Calculated properties

Li3In in Fm-3m by r2SCAN -> average volume per atom 18.3 Å³ per atom
LiPt3Al5Sn in P3m1 by r2SCAN -> average volume per atom 16.9 Å³ per atom
quartz-type AlAsO4 by PBE -> average volume per atom 14.6 Å³ per atom; vs experiment: volume 13.61 Å³/atom (173 K, diffraction)
vacancy-ordered double perovskite Rb2PbCl6 in Fm-3m by PBE -> average volume per atom 32.8 Å³ per atom; vs experiment: volume 29.46 Å³/atom (diffraction)
CsLi2BS3 in Pmmn by r2SCAN -> average volume per atom 21.2 Å³ per atom; vs experiment: CsLi2BS3 (Pnma): volume 23.10 Å³/atom (diffraction)
Fr2TaOF5 in Cm by r2SCAN+rVV10 -> average volume per atom 19.6 Å³ per atom
K3I6Br in C2/m by r2SCAN+rVV10 -> average volume per atom 41.3 Å³ per atom
U3GeN4 in P4/mmm by r2SCAN -> average volume per atom 15.6 Å³ per atom
VFe3 in Fm-3m by r2SCAN -> average volume per atom 12.1 Å³ per atom
BaPdH6 in R-3m by r2SCAN -> average volume per atom 12.1 Å³ per atom
CuF in P3121 by r2SCAN+D4 -> average volume per atom 11.8 Å³ per atom
Ba3Au in P63/mcm by r2SCAN -> average volume per atom 54.6 Å³ per atom
Cs2Tl2Al3F13 in P4mm by r2SCAN -> average volume per atom 15.3 Å³ per atom
Lu2InH in I-4m2 by PBE -> average volume per atom 20.3 Å³ per atom
CsNa2Bi in P63/mmc by r2SCAN+rVV10 -> average volume per atom 34.6 Å³ per atom
CsLiCrO4 in I-4 by r2SCAN -> average volume per atom 18.4 Å³ per atom
K5Hg2 in C2/c, no spin by PBE -> average volume per atom 52.3 Å³ per atom
CaIr2B2 in Fddd by r2SCAN -> average volume per atom 14.7 Å³ per atom; vs experiment: volume 14.59 Å³/atom (diffraction)
NHCl4 in P-1 by r2SCAN+D4 -> average volume per atom 20.4 Å³ per atom
ordered Na0.5Li0.5GaTe2 in Amm2 by HSEsol -> average volume per atom 29.6 Å³ per atom
Na2MoSiF6 in Fm-3m by HSE06 -> average volume per atom 17.6 Å³ per atom
Y2O2Se in P-3m1 by r2SCAN -> average volume per atom 17.3 Å³ per atom
WON in P21/m by r2SCAN -> average volume per atom 10.3 Å³ per atom
Ti7Fe9Si2 in R-3m by r2SCAN -> average volume per atom 13.3 Å³ per atom